DFT results

The (010) face of TiGeSi (Fdd2) (4.3 Å thick layer) was studied in WC, where its density of electronic states g(E) within roughly 0.2 eV on either side of the Fermi level equals 0.729 states/eV per atom. NiO (Fm-3m) was studied in DFT-PBE (remark: not the ground state), where its density of electronic states g(E) within roughly 0.4 eV on either side of the Fermi level equals 0.733 states/eV per atom, its DOS spin polarization near EF equals -15.46 % and its largest on-site spin moment equals 1.248 μ_B. In the lab, it shows an ordered moment of 2.2 μB (for Ni, 300 K, magnetic X-ray scattering).